DFT results

We ran DFT-PBEsol on Rb2Li2SnO4 (C2/m, no. 12) and found that its cell volume per atom is 13 Å³/atom. When CdI2-type TiTe2 (uniaxial [1-100] strain of +1.5%) is calculated with DFT (LDA), the cell volume per atom is 26 Å³/atom. Experimentally, unstrained TiTe2 (P-3m1) has a volume of 26.76 Å³/atom (diffraction). When ilmenite-type CaSnO3 ((0001)-plane biaxial strain: -2%) is calculated with PET-OMAD-S (machine-learned potential), the cell volume per atom is 13 Å³/atom. Measurements on unstrained CaSnO3 (R-3) find a volume of 13.29 Å³/atom (diffraction). When Ni2AgAl3 (P4/mmm) is calculated with DFT-PBEsol, the cell volume per atom is 13 Å³/atom. We ran DFT-r2SCAN on BaHfSbP (Cm) and found that its cell volume per atom is 28 Å³/atom. When rock-salt VC (Fm-3m) is calculated with PET-MAD-S 1.6 (machine-learned potential), the cell volume per atom is 9 Å³/atom. Experimentally, VC (Fm-3m) has a volume of 9.14 Å³/atom (diffraction). When GaAl4N5 (Immm, no. 71) (under 9 GPa) is calculated with DFT-PBEsol, the cell volume per atom is 8 Å³/atom. We ran DFT-PBEsol on CaZrP2O8 (P-3m1) and found that its cell volume per atom is 13 Å³/atom. When Ba2SrH3O3Br3 (R3) (+2% uniaxial strain along [11-20]) is calculated with BEEF-vdW, the cell volume per atom is 23 Å³/atom. We ran MS-PBEl on MnCu (P4/mmm, no. 123) and found that its cell volume per atom is 13 Å³/atom. When InAu2AsSe4 (P1, no. 1) is calculated with DFT-r2SCAN, the cell volume per atom is 29 Å³/atom. We ran DFT-r2SCAN on In4NSb3 (Amm2, no. 38) and found that its cell volume per atom is 29 Å³/atom.